First-principles data

Formula & Space group & Case & Method & Remark & Result & measured \\
\hline
AsSbSe$_2$Te & - & 2D sheet, two monolayers stacked with a 180° twist, selenium above tellurium & r²SCAN+D3(BJ) & - & computed band gap 0.58 eV & - \\
CuPt-ordered InAlP2 & R3m & - & MACE-MPA-0 (machine-learned potential) & - & volume 23.6 Å³ per atom & - \\
BN & - & sheet & rev-vdW-DF2 & - & formation energy -1.31 eV per atom & - \\
ordered Hf$_{0.5}$Ti$_{0.5}$Si & No. 65 & - & optB86b-vdW & - & density of states within about 0.4 eV of the Fermi level 0.572 states/eV per atom & - \\
HfSiC$_2$ & No. 186 & - & MS2 & doubtful: it includes the strain energy of another functional's geometry & formation energy -0.01 eV per atom & - \\
WO3 & Pm-3m & - & DFT-PBE & - & formation energy -2.14 eV per atom & formation enthalpy -843 kJ/mol (ReO3 type) \\
Cs2Sn2IBr4Cl & P4/mmm & 1 + 1 superlattice & DFT (r2SCAN) & - & volume 40.5 Å³ per atom & - \\
ordered In$_{0.5}$Ga$_{0.5}$Te & - & 2D sheet & PBE+D3 & doubtful & electron affinity 4.00 eV & - \\
InGaSe2 & - & sheet & PBE+D3(BJ) & doubtful & ionization potential 6.05 eV & - \\
RbNaLi2Se4 & P-6m2 & 3 + 3 superlattice & DFT-PBEsol & - & density 3.629 g/cm³; mean distance to the nearest neighbour 2.775 Å; lattice constant a 4.831 Å; lattice constant c 29.76 Å; mean distance from Na to its 6 nearest neighbours 3.050 Å; mean distance from Rb to its 6 nearest neighbours 3.063 Å & - \\
MoS$_2$ & - & 2D sheet, two monolayers stacked with a 180° twist, sulfur above molybdenum & PBE+D3(BJ) & - & electron affinity 4.24 eV & - \\
MnFeCoNi$_2$ & No. 7 & (2+2) SL & DFT (LDA) & - & computed band gap 0.00 eV & - \\
WSiGe & Cmmm & 1 + 1 superlattice & PET-MAD-S 1.6 (machine-learned potential) & - & formation energy -0.06 eV per atom & - \\
ZrTiSe4 & P-3m1 & 1 + 1 superlattice & PBE+D3(BJ) & - & density 5.663 g/cm³; mean distance to the nearest neighbour 2.615 Å; lattice constant a 3.612 Å; lattice constant c 11.81 Å; mean distance from Ti to its 6 nearest neighbours 2.569 Å; mean distance from Zr to its 6 nearest neighbours 2.661 Å & - \\
ordered Cd$_{0.75}$Zn$_{0.25}$S$_{0.5}$Te$_{0.25}$Se$_{0.25}$ & No. 6 & (2+2) SL & PET-MAD-S 1.6 (machine-learned potential) & - & volume 26.9 Å³ per atom & - \\
ordered W$_{0.5}$Mo$_{0.5}$SeS & No. 156 & (4+4) SL & PBE+D3(BJ) & - & volume 18.5 Å³ per atom & - \\
ordered Hf$_{1.5}$Zr$_{1.5}$CN & No. 155 & (1+1) SL & DFT-PBEsol & - & density of states within about 0.4 eV of the Fermi level 0.578 states/eV per atom & - \\
Ti$_4$Ta$_2$AlCrC$_4$ & No. 164 & (2+2) SL & PET-OMat-S (machine-learned potential) & - & formation energy -0.63 eV per atom & - \\
ordered Cd$_{0.5}$Zn$_{0.25}$Hg$_{0.25}$S$_{0.5}$Se$_{0.5}$ & No. 160 & (1+1) SL & r²SCAN+D4 & - & computed band gap 0.55 eV & - \\
GeSe & - & 2D sheet & HSE06@PBE & - & computed smallest direct gap 3.202 eV & - \\
SnSiO4 & Pmn21 & - & DFT-PBE & - & hole mass (harmonic mean over directions) 1.602 m_e & - \\
CeHfO$_4$ & No. 129 & (2+2) SL & DFT-PBEsol & - & hole mass (harmonic mean over directions) 0.884 m_e & - \\
CdCl$_2$ & - & 2D sheet, 180°-twisted bilayer with Cl directly above non-interfacial Cl & PBEsol+D3 & - & electron affinity 4.39 eV & - \\
GaAlN2 & P3m1 & - & PBE0@PBE & - & computed band gap 5.06 eV & - \\
Li$_2$TaSbS$_6$ & No. 146 & (1+1) SL & DFT (r2SCAN) & - & computed band gap 0.27 eV & - \\
GeSi2 & I41/amd & - & PET-OMat-S (machine-learned potential) & - & volume 21.4 Å³ per atom & - \\
NiB & Pnma & - & DFT-PBEsol & - & density of states within about 0.4 eV of the Fermi level 0.407 states/eV per atom & - \\
stannite-type Cu$_2$MnSnSe$_4$ & - & - & DFT-PBE & - & density 5.279 g/cm³; mean distance to the nearest neighbour 2.474 Å; lattice constant a 5.805 Å; lattice constant c 11.51 Å; mean distance from Se to its 4 nearest neighbours 2.509 Å & density 5.42 g/cm³ (tetragonal, X-ray density), a = 5.744, c = 11.423 Å (stannite, 300 K) \\
ThZn$_2$ & No. 191 & - & DFT (r2SCAN) & - & lattice constant a 4.513 Å; lattice constant c 3.650 Å; density 9.356 g/cm³; mean distance to the nearest neighbour 2.798 Å; mean distance from Th to its 14 nearest neighbours 3.248 Å & a = 4.497, c = 3.718 Å (X-ray diffraction) \\
TaAsP & P4/mmm & 1 + 1 superlattice & DFT (r2SCAN) & - & density of states within about 0.4 eV of the Fermi level 0.406 states/eV per atom & - \\
CoTe$_2$ & - & 2D sheet, untwisted bilayer, Te over a subsurface Te site of the other layer & rev-vdW-DF2 & - & work function 5.04 eV & - \\
ordered Al$_{0.5}$In$_{0.5}$BN$_2$ & No. 156 & (3+3) SL & MACE-MPA-0 (machine-learned potential) & - & volume 9.4 Å³ per atom & - \\